## ScInP2 [P4/mmm]
DFT-r2SCAN results
lattice constant a: 3.807 Å
lattice constant c: 5.530 Å
density: 4.594 g/cm³
mean distance to the nearest neighbour: 2.692 Å

## WTeMo2O12 [Cm]
DFT-PBEsol results
volume: 14 Å³/atom

## Ir [Fd-3m]
optB88-vdW results
density of states within about 0.2 eV of the Fermi level: 1.837 states/eV per atom
energy relative to the fcc structure: 737.8 meV/atom

## SnMoSe4 [P-6m2], on the lattice of SnMoS4
DFT (LDA) results
density of states within about 0.2 eV of the Fermi level: 0.358 states/eV per atom

## K3YMn2O6 [Pnnm]
PBE+U results
magnetic moment: 0.0 μB/atom

## PbAl2ZrO6 [R32]
HSE06@PBE results
theoretical band gap: 3.6 eV

## HgSnSe3 [P3m1], +3.6% uniaxial strain along [11-20], other dimensions held
DFT (LDA) results
density of states within about 0.2 eV of the Fermi level: 0.568 states/eV per atom
energy relative to the unstrained cell: 7.919 meV/atom
uniaxial stress, positive in tension: 2.800 GPa

## Ni2NH [P-4m2]
PET-MAD-S 1.6 (machine-learned potential) results
volume: 8 Å³/atom

## Hf2ZrCN2 [C2/m], Immm order
PET-OMAD-S (machine-learned potential) results
volume: 12 Å³/atom

## 1T-HfSe2 [P-3m1], +1.2% shear strain between [11-20] and [0001]
DFT-PBE results
remark: doubtful: the gap is so narrow that the bands may be inverted
electron effective mass: 0.39 m_e

## Pt2Cu3 [R-3m], +2% biaxial strain in the (11-20) plane, other dimensions held
DFT-PBE results
theoretical band gap: 0.0 eV

## Au2In [P63/mmc]
revPBE results
remark: without LO-TO splitting
highest zone-center phonon: 142 cm-1

## γ-MoC, +2.25% shear strain between [1-100] and [11-20]
DFT (LDA) results
density of states within about 0.2 eV of the Fermi level: 0.214 states/eV per atom
mean Fermi velocity: 5.570 10⁵ m/s

## TaBi2VO10 [Amm2]
CHGNet 0.3.0 (machine-learned potential) results
lowest optical phonon at the zone centre (negative if imaginary): -244.8 cm⁻¹

## IrO2 [P42/mnm]
PET-OMat-S (machine-learned potential) results
volume: 11 Å³/atom
experiment: volume 10.68 Å³/atom (diffraction)

## NaAgCl2 [P-3m1], -1.5% biaxial strain in the (0001) plane
DFT-PBE results
electron effective mass: 0.40 m_e

## VN [P63/mmc]
PET-OMat-S (machine-learned potential) results
energy relative to the rocksalt structure: -64.35 meV/atom

## γ-CuI [F-43m]
GFN1-xTB (tight binding) results
volume: 30 Å³/atom
experiment: volume 27.74 Å³/atom (diffraction)

## Ta6CN2 [C2/m], -2.4% biaxial strain in the (001) plane
DFT-r2SCAN results
lattice constant a: 10.88 Å
lattice constant b: 3.026 Å
lattice constant c: 7.428 Å
density: 15.69 g/cm³
mean distance to the nearest neighbour: 2.165 Å
shortest distance from Ta to its first shell of neighbours: 2.163 Å

## ordered GaSe0.75S0.25 [P3m1], -1% biaxial strain in the (0001) plane
HSEsol results
theoretical band gap: 1.9 eV

## ordered Ge0.2Si0.8 [R-3m], +1.5% uniaxial strain along [1-100]
optB88-vdW results
theoretical band gap: 0.7 eV
experiment: Ge0.2Si0.8 (alloy, amorphous): optical gap 1.62 eV (film, hydrogenated (a-Si1-xGex:H), glow discharge)

## ordered Mo0.25W0.75S1.5Se0.5 [Cm], +1.6% uniaxial strain along [001], other dimensions held
GFN1-xTB (tight binding) results
theoretical smallest direct gap: 1.913 eV

## HfVO4 [P21]
DFT-r2SCAN results
remark: doubtful: the gap is so narrow that the bands may be inverted
hole mass (harmonic mean over directions): 1.618 m_e

## WNbS2Se2 [P3m1], -1.5% biaxial strain in the (0001) plane
GFN1-xTB (tight binding) results
volume: 17 Å³/atom

## CsRbLi4Cl6 [C2/m], -0.5% biaxial strain in the (001) plane
GLLB-SC results
theoretical band gap: 9.2 eV

## IrPt4Al7 [P2/m], at 4 GPa
PET-OMAD-S (machine-learned potential) results
volume: 16 Å³/atom

## fcc Fe [Fm-3m]
DFT-r2SCAN results
remark: not the ground state; doubtful
volume: 12 Å³/atom
experiment: volume 11.58 Å³/atom (diffraction)

## Fe4Co3Pd [P4/mmm]
EAM (force field) results
volume: 12 Å³/atom

## CsSrBr3 [Cm]
DFT (LDA) results
theoretical band gap: 4.1 eV

## Cs4HfSnCl12 [R-3m], -1.5% biaxial strain in the (10-10) plane
HSE06@PBE results
theoretical band gap: 4.3 eV

## YInN2 [Cmmm]
DFT-PBEsol results
remark: without LO-TO splitting
highest zone-center phonon: 541 cm-1

## ZrPtS2Se2 [C2/m], +0.5% biaxial strain in the (100) plane
CHGNet 0.3.0+D3(BJ) (machine-learned potential) results
volume: 20 Å³/atom